Computed values

Calculations on copper-site nickel (NiCu) in zincblende CuBr (1 in every 16 substituted) with optB88-vdW yield a cell spin magnetic moment of 1 μB and a highest spin moment of any atom of 0.791 μB.

With DFT (r2SCAN), we obtain for silver-site zinc (ZnAg) in monoclinic intermetallic AgAl5 (C2/m) (1 in every 6 substituted) a mean density of states in a window of roughly ±0.4 eV centred on E_F of 0.348 states/eV per atom.

Calculations on tetragonal intermetallic CoRu (P4/mmm) with AM05 yield a mean density of states in a window of roughly ±0.4 eV centred on E_F of 1.524 states/eV per atom, a DOS spin polarization near E_F of 2.48 % and a highest spin moment of any atom of 0.464 μB.

With HSE06@PBE, we obtain for triclinic SnSeS (P1) a computed bandgap of 1.39 eV. Measurements on SnSeS (alloy, P-3m1) find a band gap of 1.59 eV (nanostructure, diffuse reflectance).

With DFT (r2SCAN), we obtain for tetragonal Li2BrCl (P4/mmm) a LiBr–LiCl mixing energy (Fm-3m endmembers as reference) of 15.44 meV per atom.

Calculations on cubic barium strontium zirconium oxide Ba3SrZr4O12 (Im-3m) with DFT (PBE) yield a V/N of 15.0 Å^3/atom.

Calculations on the (11-20) surface of InGaAsP (P3m1) (4.1 Å film) with PBE0@PBE yield a computed minimum vertical band gap of 3.284 eV.

With DFT (PBE), we obtain for trigonal potassium silver indium selenide KAgIn2Se2(11-20) surface (P-3m1) (4.1 Å thick film) a surface energy γ of 0.23 J m-2.

With PET-OMAD-S+D3(BJ) (machine-learned potential), we obtain for Ga4Al2P5N (C2) an aggregate compressional wave velocity V_P of 6.441 km s⁻¹, a S-wave velocity of the polycrystalline material of 3.543 km s⁻¹ and a Debye temperature (elastic) of 450.2 K.

Calculations on cubic barium strontium titanium oxide BaSrTi2O6 (Fm-3m) with PW91 (remark: doubtful: the cell and its end members may not have kept one structure) yield a SrTiO3–BaTiO3 mixing energy (Pm-3m endmembers as reference) of 6.673 meV per atom.

Calculations on monoclinic Ga4AlAs4Sb(010) surface (Cm) (6.1 Å thick film) with DFT (PBEsol) yield a VBM depth below vacuum of 4.99 eV.

With DFT (PBEsol), we obtain for Ni(001) surface (6.9 Å thick film) an E_vac − E_F of 5.02 eV. In the lab, it shows a work function of 5.22 eV ((001) face).

With DFT (PBEsol), we obtain for trigonal cadmium zinc oxide CdZn3O4(11-20) surface (P3m1) (8.2 Å thick film) an electron affinity χ of 4.97 eV.

Calculations on a free-standing 2D crystal of BiSbSTe2 with DFT (PBEsol) yield an electron affinity χ of 4.43 eV.

Calculations on rhombohedral intermetallic Ni3Cu3Al2(11-20) surface (R-3m) (8.1 Å thick film) with r2SCAN+rVV10 yield an E_vac − E_F of 4.95 eV.

Calculations on the (11-20) surface of GaAl3AsSb3 (R3m) (10.8 Å film) with DFT (LDA) yield a VBM depth below vacuum of 4.91 eV.